Calculated properties

Calculations on lead titanium tin oxide (PbTi2SnO6) in #123 with r2SCAN yield a calculated minimum vertical band gap of 1.556 eV.
With PBEsol, we obtain for Al2 As3 Ga2 P1 in #38 a calculated minimum vertical band gap of 1.119 eV.
With PBEsol0, we obtain for hexagonal ZnTe in #186 a calculated minimum vertical band gap of 2.593 eV. Measurements on ZnTe (P63mc) find a band gap of 2.3 eV (nanostructure, micro-photoluminescence of single nanowires at room temperature).
With GW (G₀W₀@PBE), we obtain for hafnium selenide (HfSe2) in #137 a calculated minimum vertical band gap of 0.613 eV. In experiments on HfSe2 (1T, P-3m1), the smallest direct gap is 2.02 eV (reflectivity).
With HSE06@PBE, we obtain for MgZnGe2O6 in R3 (+4.5% biaxial strain in the (0001) plane, other dimensions held) a calculated minimum vertical band gap of 3.805 eV.
With PBE, we obtain for gallium aluminum phosphide (GaAl2P3) in #156 (-1.5% biaxial strain in (11-20), no Poisson relaxation) a calculated minimum vertical band gap of 2.205 eV.
Calculations on C1 K4 Pb1 S1 in #160 with HSE06@PBE yield a calculated minimum vertical band gap of 1.783 eV.
With PBEsol, we obtain for wurtzite SiGe in P63mc (+0.8% biaxial strain in the (10-10) plane) a calculated minimum vertical band gap of 0.358 eV.
Calculations on aluminum indium gallium arsenide (Al2InGa3As6) in #157 ((0001)-plane biaxial strain: -0.8%) with PBE+D3(BJ) yield a calculated minimum vertical band gap of 0.555 eV.
With GW (G₀W₀@PBE), we obtain for t-Te ((0001)-plane biaxial strain: +2%) a calculated minimum vertical band gap of 0.691 eV. As measured, unstrained Te (P3221) has a band gap of 0.33 eV.
With WC, we obtain for hexagonal K3Sb (under 4.5 GPa) a calculated minimum vertical band gap of 0.794 eV. Measurements on K3Sb (hexagonal, P63/mmc) find a band gap of 1.1 eV (n-type photocathode).
With HSE06, we obtain for InGa2AlSb4 in Pmm2 (-2.4% biaxial strain in the (001) plane) a calculated minimum vertical band gap of 0.833 eV.
With HSE06@PBE, we obtain for Al1 As1 Ga3 P3 in #8 (+3% biaxial strain in (001), no Poisson relaxation) a calculated minimum vertical band gap of 1.609 eV.
With GFN1-xTB (tight binding), we obtain for Mo1 S2 Se6 W3 in #6 (ε_[010] = +3%, uniaxial) a calculated minimum vertical band gap of 1.440 eV.
With non-SCC DFTB+LJ (tight binding), we obtain for a free-standing 2D crystal of molybdenum sulfide (MoS2) (uniaxial strain of +0.5% in the sheet plane, transverse to the shortest primitive vector) a calculated minimum vertical band gap of 1.608 eV.
With LAK, we obtain for HfTi3O8 in P2/m a calculated minimum vertical band gap of 2.571 eV.
With mBJ, we obtain for Sr2GaSbO6 in Fm-3m a calculated minimum vertical band gap of 2.885 eV.
Calculations on lithium tantalum niobium oxide (Li2TaNbO6) in #25 (strained +3.6% in shear between [010] and [001]) with HSE06@PBE yield a calculated minimum vertical band gap of 3.980 eV.
Calculations on sodium lithium gold sulfide (Na6LiAuS4) in #12 with WC yield a calculated minimum vertical band gap of 2.754 eV.
Calculations on bromellite (BeO) (ε_[0001] = +1.5%, uniaxial) with GW (G₀W₀@PBE) yield a calculated minimum vertical band gap of 10.18 eV. Experimentally, unstrained BeO (wurtzite, P63mc) has a band gap of 10.5 eV (approximate value).
With LDA, we obtain for Ge2 Si3 in #12 (in the unit cell of Sn2Si3) (remark: doubtful: the gap is so narrow that the bands may be crossed or inverted) a calculated minimum vertical band gap of 0.047 eV.
Calculations on barium strontium titanium oxide (BaSrTi2O6) in #99 with PBE+U yield a calculated minimum vertical band gap of 2.646 eV. When BaSrTi2O6 (alloy, Pm-3m) is measured, the smallest direct gap is 3.96 eV (film, optical transmittance).
Calculations on Br1 Cs1 I2 Pb1 in #123 with HSE06@PBE yield a calculated minimum vertical band gap of 1.629 eV.
Calculations on Al1 B2 N4 Y1 in #6 with PBE0 yield a calculated minimum vertical band gap of 3.171 eV.